Computed values

4H-SiC, initial space group P63mc, form 1 by r2SCAN => average volume per atom 10 Å3/atom [lab value: SiC (24-layer polytype, R3m): volume = 10.37 Å³/atom (diffraction)]
In2GaP3 [P-4m2] by GFN1-xTB (tight binding) => average volume per atom 25 Å3/atom